Calculated properties

When Ni2MnIn (Fm-3m) is measured, a = 6.071 Å (L2_1, X-ray diffraction). Within vdW-DF-cx, Heusler Ni2MnIn is found to have a cell length a of 5.978 Å.
Within HSE06+D3, beryllonite (sodium beryllium phosphate) (P2_1/c) is found to have a cell length a of 8.047 Å, a b of 7.701 Å, a lattice parameter c of 16.190 Å and an angle between the a and c axes of 119.76 degrees.
In the lab, TiBr4 (Pa-3) shows a = 11.25 Å (cubic, SnI4 type). TiBr4 (Pa-3) was studied in MS2, where its cell length a equals 11.713 Å.
Measurements on GdRh2Si2 (I4/mmm) find a = 4.042, c = 9.986 Å (ThCr2Si2-type tetragonal, powder X-ray diffraction). Within r2SCAN+rVV10, GdRh2Si2 (I4/mmm) is found to have a cell length a of 4.037 Å and a lattice parameter c of 9.993 Å.
As measured, Mg(OH)2 (P-3m1) has a = 3.142, c = 4.758 Å (C6 type (CdI2)). brucite Mg(OH)2 (P-3m1) was studied in BLYP, where its cell length a equals 3.209 Å and its lattice parameter c equals 5.099 Å.
In experiments on TaCl4 (C2/m), a = 11.898, b = 6.775, c = 8.145 Å (diffraction cell quoted from ICSD 402406, on the paper's own axes). TaCl4 (C2/m) was studied in DFT-PBE, where its cell length a equals 13.601 Å, its b equals 6.835 Å, its lattice parameter c equals 8.870 Å and its angle between the a and c axes equals 130.27 degrees.
When TlInTe2 (I4/mcm) is measured, a = 8.48, c = 7.189 Å (tetragonal TlSe-type (B37), powder, X-ray diffraction). tetragonal thallium indium ditelluride was studied in BEEF-vdW, where its cell length a equals 8.824 Å and its lattice parameter c equals 7.403 Å.
Experiment gives Na2MnGe2Se6 (I4/mcm) a = 7.772, c = 19.077 Å (153 K, diffraction). Na2MnGe2Se6 (I4/mcm) was studied in BLYP, where its cell length a equals 8.227 Å and its lattice parameter c equals 19.729 Å.
Measurements on CoCl2 (R-3m) find a = 3.544 Å (CdCl2 type). CdCl2-type cobalt chloride was studied in vdW-DF-cx, where its cell length a equals 3.454 Å and its lattice parameter c equals 17.315 Å.
Experiment gives Y2Fe14B (P42/mnm) a = 8.758, c = 12.005 Å (diffraction). Within DFT-PBE, Y2Fe14B (P4_2/mnm) is found to have a cell length a of 8.713 Å and a lattice parameter c of 11.912 Å.
In the lab, Rb(H2SeO3)(HSeO3) (P212121) shows a = 5.899, b = 6.243, c = 17.909 Å (diffraction, on the paper's own axes). Rb(H2SeO3)(HSeO3) (P2_12_12_1) was studied in PBE0, where its cell length a equals 6.029 Å, its b equals 6.462 Å and its lattice parameter c equals 18.080 Å.
Experimentally, Hf5Sn3 (P63/mcm) has a = 8.366, c = 5.708 Å (powder X-ray diffraction). Hf5Sn3 (P6_3/mcm) was studied in B3LYP, where its cell length a equals 8.490 Å and its lattice parameter c equals 5.766 Å.
In experiments on GaNb4S8 (F-43m), a = 9.987 Å (50 K, diffraction). Within HSE06+D3, lacunar spinel GaNb4S8 is found to have a cell length a of 9.827 Å.
Within PBE+D3, inverse spinel copper ferrite (Imma) (remark: D3 may have made this false) is found to have a cell length a of 5.730 Å, a b of 5.762 Å and a lattice parameter c of 8.847 Å.
As measured, RbAuCl4 (C2/c) has b = 5.902 Å (crystal structure determination, on the paper's own axes). rubidium tetrachloroaurate (C2/c) was studied in optB86b-vdW, where its cell length a equals 12.195 Å, its b equals 5.775 Å, its lattice parameter c equals 9.884 Å and its angle between the a and c axes equals 101.34 degrees.
In experiments on Ba5(BO3)3F (Pnma), a = 7.608, b = 14.83, c = 10.287 Å (orthorhombic, Sr5(BO3)3F type, Pnma setting, X-ray diffraction, on the paper's own axes). Within DFT-r2SCAN, Ba5(BO3)3F (Pnma) is found to have a cell length a of 7.661 Å, a b of 14.905 Å and a lattice parameter c of 10.347 Å.
Measurements on ZnGa2S4 (I-4) find a = 5.274, c = 10.44 Å (defect chalcopyrite, 298 K, structure assignment uncertain). defect chalcopyrite zinc thiogallate (I-4) was studied in r2SCAN+D3, where its cell length a equals 5.275 Å and its lattice parameter c equals 10.331 Å.
Within rVV10, Heusler Ru2HfSn (Fm-3m) is found to have a cell length a of 6.491 Å.
Measurements on LiTaO3 (R3c) find a = 5.154, c = 13.783 Å (single crystal). Within r2SCAN+D3, ferroelectric lithium tantalate (R3c) is found to have a cell length a of 5.113 Å and a lattice parameter c of 13.762 Å.
As measured, Mn2B (I4/mcm) has a = 5.15, c = 4.21 Å (CuAl2 type (C16)). Within DFT-r2SCAN, CuAl2-type dimanganese boride is found to have a cell length a of 5.106 Å.
As measured, Ba2YTaO6 (Fm-3m) has a = 8.42 Å (laboratory powder X-ray diffraction). Within DFT-PBEsol, double perovskite barium yttrium tantalate (Fm-3m) is found to have a cell length a of 8.412 Å.
Measurements on NaOsO3 (Pnma) find a = 5.384, b = 7.58, c = 5.328 Å (synchrotron powder XRD, on the paper's own axes). orthorhombic perovskite NaOsO3 was studied in rVV10, where its cell length a equals 5.442 Å, its b equals 7.646 Å and its lattice parameter c equals 5.373 Å.
As measured, ZrB2 (P6/mmm) has a = 3.167, c = 3.531 Å (AlB2-type hexagonal (C32), ceramic, X-ray diffraction). AlB2-type zirconium diboride was studied in DFT-r2SCAN, where its cell length a equals 3.167 Å and its lattice parameter c equals 3.552 Å.
When HgSO4 (Pmn21) is measured, a = 6.572, b = 4.778, c = 4.812 Å (diffraction, on the paper's own axes). Within rVV10, HgSO4 (Pmn21) is found to have a cell length a of 6.714 Å, a b of 4.833 Å and a lattice parameter c of 4.898 Å.